First-principles data

ordered Sc₀.₅Al₀.₅N in R3m, no. 160, +0.5% axial strain in the [11̄00] direction by GGA-PBEsol → a 3.260 Å, unit-cell edge length c 16.17 Å, mass per unit volume 3.359 g/cc, mean NN distance 1.948 Å, shortest Al–X distance (X in the first shell) 1.896 Å, distance from Al to its farthest first-shell neighbor 1.974 Å
ScInN2 in P-4m2, -2% biaxial strain in the (001) plane by GGA-PBEsol → a 3.424 Å, unit-cell edge length c 4.971 Å, mass per unit volume 5.350 g/cc, mean NN distance 2.098 Å, shortest In–X distance (X in the first shell) 2.152 Å, distance from In to its farthest first-shell neighbor 2.152 Å
wurtzite cadmium(II) selenide, -2% (0001) biaxial strain by GGA-PBEsol → a 4.221 Å, unit-cell edge length c 7.160 Å, mass per unit volume 5.754 g/cc, mean NN distance 2.616 Å, shortest Cd–X distance (X in the first shell) 2.616 Å, distance from Cd to its farthest first-shell neighbor 2.629 Å; vs experiment: unstrained CdSe (P63mc): a = 6.05 Å; unstrained CdSe (cadmoselite, wurtzite type, P63mc): density = 5.66 g/cm³ (X-ray density)
Zn₂CaP₂ in P3̄m1, no. 164 by GGA-PBEsol → a 3.980 Å, unit-cell edge length c 6.716 Å, mass per unit volume 4.195 g/cc, mean NN distance 2.502 Å; vs experiment: a = 4.038, c = 6.836 Å (trigonal P-3m1 Zintl phase, powder X-ray diffraction refinement)
Cu₃Pt in Pm3̄m, no. 221, 3 GPa by GGA-PBEsol → a 3.650 Å, mass per unit volume 13.18 g/cc, mean NN distance 2.581 Å, shortest Pt–X distance (X in the first shell) 2.581 Å, distance from Pt to its farthest first-shell neighbor 2.581 Å, change in cell volume -1.435 %; vs experiment: Cu3Pt (cubic, Pm-3m) at ambient pressure: a = 3.717 Å
antiperovskite SnSc₃C by GGA-PBEsol → a 4.484 Å, mass per unit volume 4.891 g/cc, mean NN distance 2.428 Å, mean Sn–neighbor distance (12 nearest neighbors) 3.171 Å; vs experiment: a = 4.516 Å (cubic antiperovskite)
zinc silicon nitride in R3m, no. 160, -0.75% (0001) biaxial strain by PBE+D3(BJ) → a 3.034 Å, unit-cell edge length c 15.65 Å, mass per unit volume 4.848 g/cc, mean NN distance 1.775 Å, shortest Si–X distance (X in the first shell) 1.649 Å, distance from Si to its farthest first-shell neighbor 1.649 Å
Cu3Au-type SnPt₃, 2 GPa by GGA-PBEsol → a 3.995 Å, mass per unit volume 18.33 g/cc, mean NN distance 2.825 Å, shortest Sn–X distance (X in the first shell) 2.825 Å, distance from Sn to its farthest first-shell neighbor 2.825 Å, change in cell volume -0.848 %; vs experiment: SnPt3 (L1_2, Pm-3m) at ambient pressure: a = 4.01 Å (298 K)
gamma-CuTi by GGA-PBEsol → a 3.077 Å, unit-cell edge length c 5.843 Å, mass per unit volume 6.690 g/cc, mean NN distance 2.566 Å; vs experiment: a = 3.13, c = 5.91 Å (γ, tetragonal, X-ray powder diffraction); CuTi (amorphous): density = 6.25 g/cm³
D022 vanadium trialuminide, +4.5% axial strain in the [110] direction by r²SCAN → a 3.825 Å, unit-cell edge length c 8.176 Å, mass per unit volume 3.665 g/cc, mean NN distance 2.642 Å, shortest V–X distance (X in the first shell) 2.642 Å, distance from V to its farthest first-shell neighbor 2.799 Å; vs experiment: unstrained VAl3 (I4/mmm): a = 3.78, c = 8.321 Å (diffraction)
L10 AuCu in P4/mmm by GGA-PBEsol → a 2.838 Å, unit-cell edge length c 3.517 Å, mass per unit volume 15.27 g/cc, mean NN distance 2.669 Å; vs experiment: a = 2.8, c = 3.67 Å (diffraction); AuCu (tetra-auricupride, P4/mmm): density = 15.03 g/cm³
rock-salt ZrN in Fm-3m by GGA-PBEsol → a 4.551 Å, mass per unit volume 7.415 g/cc, mean NN distance 2.276 Å, mean Zr–neighbor distance (6 nearest neighbors) 2.276 Å; vs experiment: a = 4.619 Å (cubic), density = 7.32 g/cm³ (cubic, 293 K)
rock-salt barium monoselenide by GGA-PBEsol → a 6.558 Å, mass per unit volume 5.093 g/cc, mean NN distance 3.279 Å, mean Se–neighbor distance (6 nearest neighbors) 3.279 Å; vs experiment: a = 6.6 Å, density = 5.02 g/cm³ (B1)
gallium(III) antimonide-I, 4 GPa by GGA-PBEsol → a 5.977 Å, mass per unit volume 5.957 g/cc, mean NN distance 2.588 Å, shortest Ga–X distance (X in the first shell) 2.588 Å, distance from Ga to its farthest first-shell neighbor 2.588 Å, change in cell volume -6.281 %; vs experiment: GaSb (F-43m) at ambient pressure: density = 5.619 g/cm³ (single crystal, 293 K); GaSb (cubic, F-43m) at ambient pressure: a = 6.09 Å (single crystal)
platinum monosulfide in P4₂/mmc, no. 131, -1.5% axial strain in the [001] direction by GGA-PBEsol → a 3.497 Å, unit-cell edge length c 5.975 Å, mass per unit volume 10.32 g/cc, mean NN distance 2.300 Å, shortest Pt–X distance (X in the first shell) 2.300 Å, distance from Pt to its farthest first-shell neighbor 2.300 Å; vs experiment: unstrained PtS (cooperite, P42/mmc): density = 10.2 g/cm³ (calculated from X-ray cell); unstrained PtS (tetragonal, B17, P42/mmc): a = 3.469, c = 6.109 Å
BaCd in Pm-3m by GGA-PBEsol → a 4.150 Å, mass per unit volume 5.801 g/cc, mean NN distance 3.594 Å; vs experiment: a = 4.207 Å (CsCl type)
zinc-blende GaAs in F-43m, at 6 GPa by GGA-PBEsol → a 5.526 Å, mass per unit volume 5.694 g/cc, mean NN distance 2.393 Å, shortest Ga–X distance (X in the first shell) 2.393 Å, distance from Ga to its farthest first-shell neighbor 2.393 Å, change in cell volume -7.152 %; vs experiment: GaAs (F-43m) at ambient pressure: a = 5.653 Å (300 K, bulk); GaAs (cubic, F-43m) at ambient pressure: density = 5.3 g/cm³ (single crystal)
TiSi3C4 in P-4m2, -1% biaxial strain in the (001) plane by GGA-PBEsol → a 3.094 Å, unit-cell edge length c 9.048 Å, mass per unit volume 3.453 g/cc, mean NN distance 1.898 Å, shortest Si–X distance (X in the first shell) 1.879 Å, distance from Si to its farthest first-shell neighbor 1.898 Å
BN in P-6m2, -3% biaxial strain in the (0001) plane by rev-vdW-DF2 → a 2.437 Å, mass per unit volume 2.462 g/cc, mean NN distance 1.407 Å, shortest N–X distance (X in the first shell) 1.407 Å, distance from N to its farthest first-shell neighbor 1.407 Å, perpendicular strain ε⊥ along the (0001) normal -0.113 %; vs experiment: unstrained BN (cubic, F-43m): density = 3.489 g/cm³ (single crystal); unstrained BN (α-BN, graphite type, P-6m2): a = 2.504, c = 6.674 Å
K4ZnAs2 in R-3m, at 0.5 GPa by r²SCAN → a 5.676 Å, unit-cell edge length c 26.66 Å, mass per unit volume 2.489 g/cc, mean NN distance 2.889 Å, shortest K–X distance (X in the first shell) 3.278 Å, distance from K to its farthest first-shell neighbor 3.964 Å; vs experiment: K4ZnAs2 (R-3m) at ambient pressure: a = 5.753, c = 26.866 Å (293 K, diffraction)
L12 In₃Y by GGA-PBEsol → a 4.565 Å, mass per unit volume 7.562 g/cc, mean NN distance 3.228 Å, shortest Y–X distance (X in the first shell) 3.228 Å, distance from Y to its farthest first-shell neighbor 3.228 Å; vs experiment: a = 4.592 Å (experimental value quoted from Havinga et al. 1970)
antiperovskite Sr₃NSb, 1 GPa by GGA-PBEsol → a 5.099 Å, mass per unit volume 4.993 g/cc, mean NN distance 2.761 Å, shortest Sr–X distance (X in the first shell) 2.549 Å, distance from Sr to its farthest first-shell neighbor 2.549 Å, change in cell volume -1.867 %; vs experiment: Sr3NSb (cubic antiperovskite, Pm-3m) at ambient pressure: a = 5.173 Å
wurtzite zinc(II) oxide in P6₃mc, no. 186, -0.5% (0001) biaxial strain by GGA-PBEsol → a 3.215 Å, unit-cell edge length c 5.242 Å, mass per unit volume 5.759 g/cc, mean NN distance 1.966 Å, shortest O–X distance (X in the first shell) 1.966 Å, distance from O to its farthest first-shell neighbor 1.973 Å; vs experiment: unstrained ZnO (hexagonal, P63mc): a = 3.249, c = 5.205 Å; unstrained ZnO (zincite, P63mc): density = 5.6 g/cm³ (synthetic)
wurtzite aluminium nitride in P6₃mc, no. 186, +2.4% axial strain in the [11̄00] direction by GGA-PBEsol → a 3.166 Å, unit-cell edge length c 4.961 Å, mass per unit volume 3.210 g/cc, mean NN distance 1.899 Å, shortest Al–X distance (X in the first shell) 1.899 Å, distance from Al to its farthest first-shell neighbor 1.910 Å; vs experiment: unstrained AlN (hexagonal, P63mc): density = 3.25 g/cm³ (293 K); unstrained AlN (wurtzite, P63mc): a = 3.112, c = 4.982 Å